DFT results

MnPtF₆ (space group R-3)
functional: r2SCAN meta-GGA
average volume per atom: 13.3 Å³/atom
experiment: volume = 13.30 Å³/atom (diffraction)